Within DFT (r2SCAN), CrB-type NiB (-1.2% (100) biaxial strain) is found to have an average volume per atom of 7.8 Å^3/atom. Measurements on unstrained NiB (Cmcm) find a volume of 8.02 Å³/atom (diffraction).

ZnKAs (#194) was studied in PET-OMAD-S (machine-learned potential), where its average volume per atom equals 25.8 Å^3/atom. In the lab, ZnKAs (P63/mmc) shows a volume of 26.43 Å³/atom (diffraction).

Within DFT-PBEsol, Heusler GaNi₂Nb (#225) is found to have an average volume per atom of 12.9 Å^3/atom.

Within DFT-PBEsol, B4Sb3P (P-43m) is found to have an average volume per atom of 16.1 Å^3/atom.